{"formula": "TlHgCl", "case": "film, in (100) orientation,, about 9 Å thick (on the ordered crystal's own axes)", "xc": "DFT-LDA", "E_vac − E_CBM [eV]": 4.2}
{"formula": "MgS2C2O6F6", "sg": "R-3", "case": "free-standing 2D crystal, 1 layer", "xc": "HSE06+D3", "E_vac − E_CBM [eV]": 0.6}
{"formula": "CsBr2", "sg": "I4/mmm", "case": "(110) facet, 13.8 Å film", "xc": "HISS+SOC", "E_vac − E_CBM [eV]": 3.0}
{"formula": "Ba2MgBi2", "sg": "Cmc21", "case": "(110) surface, 14.4 Å film", "xc": "HSE06 hybrid DFT", "E_vac − E_CBM [eV]": 2.1}
{"formula": "CuPt-ordered In2PAs", "case": "(11-20) facet, 4.2 Å film", "xc": "DFT (PBEsol)", "E_vac − E_CBM [eV]": 3.7}
{"formula": "ZnSrOTe", "sg": "P6_3mc", "case": "(11-20) facet, 6.2 Å film", "xc": "r2SCAN+D4", "E_vac − E_CBM [eV]": 2.1}
{"formula": "CdV2Br6", "case": "Va_{Br}^0 (next to 1 Cd and 2 V) in a sheet, 27-atom cell", "xc": "HSE06+SOC", "remark": "not the ground state; doubtful", "E_vac − E_CBM [eV]": 6.0}
{"formula": "MgGeO3", "sg": "P21/m", "case": "sheet, 1 layer", "xc": "r2SCAN+D3(BJ)", "E_vac − E_CBM [eV]": 3.8}
{"formula": "HgBeS2", "sg": "R3m", "case": "(11-20) facet, 5.6 Å film", "xc": "HSE06 hybrid DFT", "E_vac − E_CBM [eV]": 3.8}
{"formula": "Ba2MgB2S6", "sg": "C2/m", "case": "(100) surface, 14.9 Å film", "xc": "rSCAN", "E_vac − E_CBM [eV]": 2.5}
{"formula": "Ga3AlPAs3", "sg": "P3m1", "case": "(11-20) surface, 7.9 Å film", "xc": "HSE06 hybrid DFT", "E_vac − E_CBM [eV]": 3.6}
{"formula": "MgBaSi", "sg": "Pnma", "case": "(010) facet, 7.1 Å film", "xc": "rMS-RPBEl", "E_vac − E_CBM [eV]": 2.4}
{"formula": "Hg4CdSeTe4", "sg": "Imm2", "case": "(010) facet, 9.1 Å film", "xc": "r2SCAN meta-GGA", "E_vac − E_CBM [eV]": 4.3}
{"formula": "HgLi2HF6", "sg": "C2/m", "case": "(100) facet, 11.2 Å film", "xc": "HSE06 hybrid DFT", "E_vac − E_CBM [eV]": 8.1}
{"formula": "orthorhombic perovskite FeNaF3", "case": "(100) facet, 5.7 Å film", "xc": "HSE06 hybrid DFT", "E_vac − E_CBM [eV]": 2.0}
{"formula": "SrHN", "sg": "Cmcm", "case": "(010) surface, 12.6 Å film", "xc": "TM", "E_vac − E_CBM [eV]": 1.5}
{"formula": "SnHfS4", "sg": "C2/c", "case": "free-standing 2D crystal, 1 layer", "xc": "WC", "E_vac − E_CBM [eV]": 5.7}
{"formula": "LiFeO3", "sg": "Pnna", "case": "(100) surface, 7.1 Å film", "xc": "HSE06 hybrid DFT", "remark": "not the ground state", "E_vac − E_CBM [eV]": 6.8}
{"formula": "La2YIn3Te6", "sg": "C2/m", "case": "(010) surface, 13.3 Å film", "xc": "BEEF-vdW", "E_vac − E_CBM [eV]": 3.3}
{"formula": "Sr5Se4Te", "sg": "I4/m", "case": "(100) surface, 5.0 Å film", "xc": "DFT (PBEsol)", "E_vac − E_CBM [eV]": 2.1}
{"formula": "Sr2CuO2Br", "sg": "R-3m", "case": "(11-20) surface, 4.0 Å film", "xc": "HSE06 hybrid DFT", "E_vac − E_CBM [eV]": 1.4}
{"formula": "Li2KAs", "sg": "Pmmn", "case": "(010) facet, 9.9 Å film", "xc": "MS2", "E_vac − E_CBM [eV]": 1.8}
{"formula": "SnGe3S2Se2", "sg": "R3m", "case": "(11-20) surface, 3.9 Å film", "xc": "HSE06 hybrid DFT", "E_vac − E_CBM [eV]": 3.6}
{"formula": "PtHf3S8", "sg": "P2/m", "case": "free-standing 2D crystal, 1 layer", "xc": "r2SCAN+D3(BJ)", "E_vac − E_CBM [eV]": 5.1}
{"formula": "AuCuCs2Br6", "sg": "I4/mmm", "case": "(100) facet, 3.8 Å film", "xc": "HSE06 hybrid DFT", "E_vac − E_CBM [eV]": 4.7}
{"formula": "LiPoO2Br", "sg": "P21/m", "case": "(010) surface, 8.2 Å film", "xc": "DFT (PBEsol)", "E_vac − E_CBM [eV]": 3.6}
{"formula": "HgCa2I4", "sg": "R-3m", "case": "free-standing 2D crystal, 1 layer", "xc": "SCAN+rVV10", "E_vac − E_CBM [eV]": 2.7}
{"formula": "ScNa3F6", "sg": "P2_1/c", "case": "(001) facet, 12.2 Å film", "xc": "HSE06 hybrid DFT", "E_vac − E_CBM [eV]": 0.9}
{"formula": "wurtzite-stannite CdCu2GeSe4", "case": "(010) facet, 13.7 Å film", "xc": "DFT-LDA", "E_vac − E_CBM [eV]": 4.8}
{"formula": "Ho2CF2", "sg": "P-3m1", "case": "(11-20) facet, 7.2 Å film", "xc": "DFT (PBEsol)", "E_vac − E_CBM [eV]": 2.7}
{"formula": "α-SnSe", "sg": "Pnma", "case": "free-standing 2D crystal, 2 layers", "measured": "SnSe (orthorhombic (GeS-type, Pnma)): electron affinity = 4.03 eV ((100) face, photoemission plus optical absorption)", "xc": "rev-vdW-DF2", "E_vac − E_CBM [eV]": 3.7}
{"formula": "MgCd2Cl6", "case": "neutral Cl vacancy (next to 1 Cd and 2 Mg) in a sheet, 27-atom cell", "xc": "HSEsol", "remark": "doubtful", "E_vac − E_CBM [eV]": 4.2}